zinc-blende boron monophosphide (space group F-43m) by SCAN => bulk modulus B 175 GPa [lab value: bulk modulus 174 GPa (zinc blende, powder, 300 K, XRD in diamond anvil cell)]